Task: estimate the PBE+D3(BJ) result for W2S3Se (space group Pmm2) (+2% uniaxial strain along [001]).
Answer: cell length a 3.173 Å, lattice parameter b 12.30 Å, c-axis lattice parameter 5.622 Å, density 8.214 g/cc, ⟨dNN⟩ 2.430 Å and shortest Se–neighbor distance in the first coordination shell 2.523 Å

Q: What does SevenNet-0 (machine-learned potential) give for 2H-AgCoO2 (space group P63/mmc) (+0.75% biaxial strain in the (0001) plane) (remark: without LO-TO splitting)?
A: The highest-frequency Γ mode without LO–TO splitting is 518 1/cm.

Q: What does PBEsol give for Cd3 Se4 Zn1 (space group P3m1, #156) (under +3% shear between [112̄0] and [11̄00])?
A: The reciprocal of the direction-averaged inverse hole effective mass is 0.146 m0.

Task: estimate the GFN1-xTB (tight binding) result for W3ZrSe8 (space group P-6m2).
Answer: wavenumber of the lowest-lying optical phonon at the Brillouin zone centre (negative if imaginary) 12.89 1/cm

As measured, ZrO2 (monoclinic, P21/c) at ambient pressure has a highest zone-centre phonon of 757 cm⁻¹ (highest Raman-active mode, Raman spectroscopy).
Task: estimate the r2SCAN result for cubic ZrO₂ (external pressure of 12 GPa) (remark: without LO-TO splitting).
Answer: highest-frequency Γ mode without LO–TO splitting 611 1/cm

In experiments on CoFe0.5Al0.5 (Pm-3m), the ordered moment is 2.68 μB (film, 10 nm, for Fe, 300 K, XMCD sum rules).
Task: estimate the WC result for full-Heusler Co₂FeAl (+1.5% uniaxial deformation along [001], cell otherwise fixed).
Answer: average Fermi velocity 6.164 10⁵ m/s and largest local spin magnetic moment μ_spin 2.770 μB

Q: What does PBEsol give for LuIn2Ga (space group P4/mmm)?
A: The average DOS within approximately ±0.2 eV of the Fermi level is 0.400 states/eV per atom, the average Fermi velocity is 7.437 10⁵ m/s, the Hill-averaged shear modulus GH is 31.61 GPa, the Hill-averaged Young's modulus is 82.19 GPa, the C11 is 110.7 GPa and the C12 is 42.21 GPa.

Experimentally, RbCl (Fm-3m) at ambient pressure has a volume of 35.60 Å³/atom (diffraction).
Task: estimate the SCAN result for rock-salt RbCl (space group Fm-3m) (at 6 GPa).
Answer: mean atomic volume 29 Å³ per atom

Task: estimate the PBEsol result for Nb1 P1 (space group I4₁md, #109) (+1% (001) biaxial strain).
Answer: strain perpendicular to the (001) plane -0.825 %

Task: estimate the MACE-MPA-0 (machine-learned potential) result for Cd5 Hg1 S3 Te3 (space group P3m1, #156) (+2% (112̄0) biaxial strain).
Answer: elastic strain energy 4.633 meV/atom and mean in-plane normal stress in the tension-positive convention 1.170 GPa

Q: What does PET-OMAD-S (machine-learned potential) give for Heusler TiFe2Sn (space group Fm-3m) (remark: without LO-TO splitting)?
A: The highest-frequency Γ mode without LO–TO splitting is 265 1/cm.

Q: What does SevenNet-l3i5 (machine-learned potential) give for O6 Pb2 Ti1 Zr1 (space group P4mm, #99)?
A: The energy difference ΔE with respect to the Amm2 phase is -13.44 meV/atom.

Task: estimate the LDA result for Al1 In1 O3 (space group P6₃/mmc, #194) (+2% (101̄0) biaxial strain).
Answer: elastic strain energy 7.990 meV/atom and mean in-plane normal stress in the tension-positive convention 6.165 GPa

Q: What does PBE+U give for Cr1 O6 Rb1 Se2 (space group P6₃mc, #186)?
A: The largest local spin magnetic moment μ_spin is 2.940 μB.

Q: What does rev-vdW-DF2 give for Ga4TeSe3 (space group P-3m1) (P-3m1 order with 0% unlike pairs)?
A: The relative energy vs. the P3̄m1 ordering with 17% heteroatomic pairs is -0.181 meV/atom.

Measurements on Se2 Si1 (Ibam) find a volume of 28.28 Å³/atom (diffraction).
Q: What does PBE give for Se2 Si1 (space group P6₂22, #180)?
A: The mean atomic volume is 33 Å³ per atom.